DFT results

RuCo8 (I4/mmm) / vdW-DF2 / calculated band gap: 0.00 eV
Ru5Pt2Si2Ge2 (P3m1), at 20 GPa / MS0 / volume: 13.4 Å³/atom
hcp Co, uniaxially strained by -1.6% along [1-100] / HISS / calculated band gap: 0.00 eV [experiment: unstrained Co (P63/mmc): band gap = 0 eV (a metal, no gap)]
TiZnPb2 (P4/mmm) / GGA-PBEsol / density: 10.27 g/cm³ / mean distance to the nearest neighbour: 3.035 Å / lattice constant a: 5.145 Å / lattice constant c: 3.222 Å / mean distance from the Pb site to its 12 nearest neighbours: 3.167 Å
Au4Ag4Cd (I4/mmm) / HSE / calculated band gap: 0.00 eV
CsRbNa2SeS (Amm2) / GGA-PBEsol (remark: doubtful: it relaxed to a cell whose proportions differ from the given one's by over 8%) / volume: 29.9 Å³/atom
Pt2CuGa (P4/mmm) / GGA-PBEsol / density of states within about 0.2 eV of the Fermi level: 0.196 states/eV per atom
cubic TiAl3, under biaxial strain of -1.5% in the (001) plane / PBEsol+DMFT / largest lasting moment of a d shell in the paramagnet: 0.162 μB / largest instantaneous moment of a d shell: 1.655 μB / mass enhancement of the quasiparticles: 1.127
Nb3WFe2 (P4/mmm), spins alternating (100) planes / vdW-DF-cx / magnetic moment: 0.00 μB/atom
rock-salt InSb (Fm-3m) / r²SCAN / volume: 28.2 Å³/atom [experiment: InSb (F-43m): volume = 33.85 Å³/atom (diffraction)]
Ni4InSn2Sb (I4/mmm) / HSE / formation energy: 0.07 eV/atom
Zr2V2C3 (C2/m) / r²SCAN / volume: 12.4 Å³/atom